r2SCAN gives orthorhombic TaWB2 (space group Pmmn, #59) a bulk modulus K of 328 GPa. When Ta0.5W0.5B (alloy, Cmcm) is measured, the bulk modulus is 337 GPa (radial X-ray diffraction in a diamond-anvil cell).
r2SCAN predicts that tetragonal CeSmN2 (space group I41/amd, #141) has a bulk modulus K of 140 GPa.
r2SCAN gives trigonal K4BaSrO4 (space group P-3m1, #164) a bulk modulus K of 30 GPa.
r2SCAN predicts that trigonal barium zincate (BaZnO2) (space group P3121, #152) has a bulk modulus K of 93 GPa.
r2SCAN gives orthorhombic Ni4GeP (space group Pnma, #62) a bulk modulus K of 194 GPa.
r2SCAN predicts that YCuMg3S5 (space group Pnnm) has a bulk modulus K of 77 GPa.
r2SCAN predicts that tetragonal TcSn16Ge8Si7 (space group P-4, #81) has a bulk modulus K of 59 GPa.
r2SCAN gives triclinic Lu15W8TcO48 (space group P1, #1) a bulk modulus K of 179 GPa.